DFT results

Q: What does DFT (PBEsol) give for WMoSi<sub>2</sub>C<sub>4</sub> in No. 156?
A: The lowest optical-branch frequency at the BZ center (negative for an imaginary mode) is 73.69 cm^-1.

Task: estimate the DFT (r2SCAN) result for Al2NP in Pmc21 (-3% uniaxial strain along [010]).
Answer: distance from N to its farthest first-shell neighbor 1.975 angstrom and ⟨ε<sub>⊥</sub>⟩ 0.807 %

Task: estimate the DFT (PBEsol) result for Cs2RbNi3H9 in R-3m.
Answer: bulk modulus B<sub>0</sub> 38 GPa

Q: What does SevenNet-0 (machine-learned potential) give for LaRhF<sub>6</sub> in No. 148?
A: The Voigt–Reuss–Hill shear modulus is 12.59 GPa, the Young's modulus (Voigt–Reuss–Hill average) is 29.17 GPa, the C<sub>11</sub> is 26.07 GPa, the C<sub>12</sub> is -1.57 GPa, the C<sub>13</sub> is 13.94 GPa and the C<sub>33</sub> is 42.49 GPa.

Task: estimate the OFR2 result for SrAuGa3 in I4mm.
Answer: calculated E<sub>g</sub> 0.00 eV

Q: What does SCAN+rVV10 give for Sr6Ir3Zn2Cd in Cm?
A: The N(E) within ~0.4 eV of E<sub>F</sub> is 0.564 states/eV per atom.

As measured, Li3As (P63/mmc) has a volume of 16.27 Å³/atom (diffraction).
Task: estimate the revTPSS result for lithium arsenide in No. 223.
Answer: volume per atom 14.7 Å^3/atom

Q: What does PET-OMat-S (machine-learned potential) give for CdZnPb<sub>2</sub>As<sub>4</sub> in No. 82?
A: The bulk modulus B<sub>0</sub> is 44 GPa.

Q: What does DFT (PBEsol) give for TaNb5S6 in P-31m (+2% biaxial strain in the (0001) plane)?
A: The calculated E<sub>g</sub> is 0.00 eV.

Q: What does LDA+U give for SrCaIr<sub>4</sub>Ge<sub>4</sub> in No. 65?
A: The N(E) within ~0.2 eV of E<sub>F</sub> is 0.274 states/eV per atom.

Task: estimate the HISS result for HfNb<sub>2</sub> in No. 63 (in the unit cell of TiNb<sub>2</sub>).
Answer: calculated E<sub>g</sub> 0.00 eV

Task: estimate the DFT (PBEsol) result for Mg<sub>2</sub>CdHgZn<sub>2</sub>Te<sub>6</sub> in No. 3 ((001) biaxial strain, ε = +1.2%).
Answer: volume per atom 28.6 Å^3/atom